First-principles data

CaMg5Bi4 (P-3m1)
functional: r2SCAN+rVV10 and r2SCAN
strongest IR peak position: 202 cm⁻¹
integrated molar absorption coefficient of the strongest IR band: 1210 km/mol
infrared intensity sum: 3748 km/mol
highest LO frequency of the IR-active modes: 245 cm⁻¹

Co(VO)2(PO4)2 (P21/c)
functional: r2SCAN+U
remark: without LO-TO splitting
ω_max(Γ): 1164 cm⁻¹

Ba3P3N7 (P2/c), hole-type charge carriers
functional: r2SCAN + spin-orbit coupling
highest power factor normalised by the relaxation time at room temperature: 14 ×10¹⁰ W/(m K² s)
highest power factor normalised by the relaxation time at 600 K: 24 ×10¹⁰ W/(m K² s)
highest power factor normalised by the relaxation time at 900 K: 27 ×10¹⁰ W/(m K² s)

WMo3S8 (P-6m2), at 600 K
functional: r2SCAN+rVV10
median phonon mean free path for heat conduction: 100 nm
median vg of heat-carrying phonons: 3.4 km/s
τ_median of heat-conducting phonons: 21 ps

CaBi2O6 (P-31m)
functional: DFT (r2SCAN)
constant-volume specific heat capacity at 298 K: 0.321 kJ/(kg K)

K2Zr(BO3)2 (R-3m)
functional: DFT (r2SCAN)
average volume per atom: 12.8 Å³/atom
experimental value: volume = 12.83 Å³/atom (diffraction)

Ba3VO5 (I4/mcm)
functional: r2SCAN+U
remark: has imaginary modes
wavenumber of the most imaginary phonon mode: -91 cm⁻¹
phonon cutoff frequency: 819 cm⁻¹
maximum longitudinal phonon frequency at the Gamma point: 811 cm⁻¹

Ca3HfSi2O9 (P21/c)
functional: hybrid DFT (HSE06)
electronic dielectric constant: 2.97
index of refraction: 1.72
n_max − n_min: 0.019
below-bandgap Fresnel reflectance: 0.070
electronic polarizability: 18.4 Å³ per formula unit

SiO2 (Cmc21)
functional: DFT (r2SCAN)
E_f: -3.01 eV per atom
experimental value: SiO2 (phase not stated): formation enthalpy = -910.9 kJ/mol (298 K)

stannite Cu2ZnGeS4
functional: r2SCAN + spin-orbit coupling
remark: The undoped crystal's own electrons and holes change the coefficient by 10 μV/K or more up to 10¹⁹ per cm³ at 900 K, and the second set's often at heavier doping and lower temperature too. Those values hang on the gap, and on giving electrons and holes the same relaxation time. r2SCAN usually makes a gap too narrow. HSE06 gives these bands a gap of 1.64 eV
Sa (undoped, 600 K): -392 μV/K
Sa (undoped, 900 K): -256 μV/K
undoped thermopower at 600 K with ∇T along c: -371 μV/K
undoped thermopower at 900 K with ∇T along c: -213 μV/K

SrScO(AsO4) (C2/c)
functional: DFT (r2SCAN)
vibrational free energy F_vib at T = 50 K: 68 meV atom⁻¹
vibrational free energy F_vib at T = 100 K: 66 meV atom⁻¹
vibrational free energy F_vib at T = 200 K: 56 meV atom⁻¹
vibrational free energy F_vib at T = 298 K: 38 meV atom⁻¹
vibrational free energy F_vib at T = 600 K: -51 meV atom⁻¹
vibrational free energy F_vib at T = 1000 K: -225 meV atom⁻¹

As2S3 (R-3m)
functional: hybrid DFT (HSE06)
electronic dielectric constant: 17.6
index of refraction: 4.19
n_max − n_min: 1.718
below-bandgap Fresnel reflectance: 0.378
electronic polarizability: 20.6 Å³ per formula unit
experimental value: As2S3 (P21/c): electronic permittivity = 7.5; As2S3 (amorphous): refractive index = 2.4 (infrared); As2S3 (orpiment, P21/c): size of the birefringence = 0.62 (at 589 nm)